| formula | symmetry | method | average volume per atom [A^3/atom] | experiment |
|---|---|---|---|---|
| LiBeSnPN₄ | Pc | r2SCAN | 10 | - |
| SrCa₂ONF | Pnma | HSE06 | 16 | - |
| uranium rhenium boride (UReB₄) | R3̄m | r2SCAN | 10 | - |
| Li₄Ta₃W₄Re₃N₁₆ | Amm2 | PBEsol | 10 | - |
| cesium lithium barium antimonide (CsLi₃Ba₄Sb₃) | P6̄m2 | r²SCAN+rVV10 | 41 | - |
| titanium tin oxide (Ti₃SnO₈) | P2 | r²SCAN+U | 11 | - |
| Sc-Ru-Al compound ScRu₃Al₂ | P3̄m1 | r2SCAN | 14 | - |
| mercury beryllium sulfide (Hg₂₆BeS₂₇) | F4̄3m | HSEsol | 25 | - |
| thallium copper palladium sulfide (TlCu₆Pd₂₅S₁₄) | Cm | r2SCAN | 16 | - |
| calcium-ferrite-type CaGa2O4 | Pnma | r2SCAN | 10 | CaGa2O4 (P21/c): volume = 13.29 Å³/atom (diffraction) |
| HfPt5In2 | I4/mmm | r2SCAN | 17 | - |
| rhodium arsenide (Rh₉As₈) | Fm3̄m | r²SCAN+rVV10 | 18 | - |